Calculated properties

1. intermetallic Ti₃Mo₂Ni [P4/mmm, No. 123], in the Ti₃Mo₂Al lattice: PBEsol electrical resistivity at 300 K 39 μΩ·cm
2. Mn₂As (manganese arsenide) [P4/nmm, No. 129], +3% [100] uniaxial strain: PBEsol+DMFT largest persistent d-electron local moment in the paramagnet 3.694 μ_B, maximum instantaneous local moment of a d shell 3.815 μ_B
3. S [Cmme, No. 67]: LDA (remark: doubtful: it relaxed to a cell whose proportions differ from the given one's by over 8%) volume 22 A^3/atom; vs observed: S (Fddd): volume 25.78 Å³/atom (diffraction)
4. MgSc₂SiO₆ [R3̄, No. 148]: PBEsol volume 10 A^3/atom